AM-1 (Na2TiSi4O11·2H2O): theory against experiment

### Volume
| source | value | notes |
|---|---|---|
| r2SCAN | 12.03 Å³/atom | calculated |
| experiment | 12.13 Å³/atom | 293 K, diffraction |